Computed values

At the LAK level, B2 nickel titanium shows a spin moment per Ti atom of 0.00 μ_B and a spin moment per Ni atom of 0.94 μ_B.

According to r2SCAN+D3, Ti2AlN MAX phase has a lattice parameter along the a axis of 2.960 angstrom and a c-axis lattice parameter of 13.549 angstrom. As measured, Ti2AlN (P63/mmc) has a = 2.99, c = 13.61 Å.

At the RPBE level, C15 ZrFe2 in Fd-3m, no. 227 shows a lattice parameter along the a axis of 7.102 angstrom. As measured, it has a = 7.05 Å (C15).

According to r2SCAN0, ScAlO3 perovskite in Pnma has a C33 of 440 GPa, a C44 of 136 GPa and a C66 of 181 GPa.

According to r2SCAN, alpha-arsenic (remark: it relaxed far from the starting structure) has a calculated energy band gap of 0.62 eV. In experiments on As (amorphous), the band gap is 1.18 eV (300 K).

According to optB88-vdW, NbI5 in P-1 has a volume of 38.8 Å^3/atom. Experimentally, it has a volume of 37.95 Å³/atom (diffraction).

According to PBEsol, C49 zirconium disilicide has a formation enthalpy of -0.76 eV/atom. Experiment gives it a formation enthalpy of -159 kJ/mol (C49, 298 K).

According to vdW-DF2, dhcp La in P63/mmc has an incompressibility of 27 GPa. In experiments on La (P63/mmc), the bulk modulus is 24.3 GPa (300 K).

At the HSEsol level, fluorite terbium dioxide (4f in valence) shows a volume of 11.6 Å^3/atom. Measurements on it find a volume of 11.85 Å³/atom (diffraction).

At the PBE0 level, polydymite (trinickel tetrasulfide) shows a spin moment per Ni atom of 1.43 μ_B.

According to RPBE, Ce3Pd3Bi4 in I-43d, no. 220 has a formation enthalpy of -0.78 eV/atom.

According to PBEsol, Ba4B11O20F in Cmc21, no. 36 has a calculated energy band gap of 5.04 eV.

At the r2SCANh level, α-iron(III) oxide shows a spin moment per Fe atom of 3.87 μ_B. As measured, it has an ordered moment of 4.22 μB (for Fe).

According to rev-vdW-DF2, A15 Mo3Ga in Pm-3n, no. 223 has a lattice parameter along the a axis of 4.943 angstrom. As measured, it has a = 4.944 Å (A15).

According to B3LYP, KAg11V4O16 in Pbca, no. 61 (using the r²SCAN-relaxed structure) has a calculated energy band gap of 2.48 eV.

At the PBE+D3 level, CdSb in Pbca shows an incompressibility of 46 GPa.